Compound  Symmetry  Functional  Remark  Result  experiment
NaSbTe2  #166  PBE+D3(BJ)  doubtful  lowest optical phonon at the zone centre (negative if imaginary) 85.90 cm⁻¹  -
magnesium titanate (MgTiO3)  #15  SevenNet-0 (machine-learned potential)  -  energy of formation -2.94 eV per atom  MgTiO3 (R-3): formation enthalpy -1570 kJ/mol (298 K, Kubaschewski's thermochemical tables)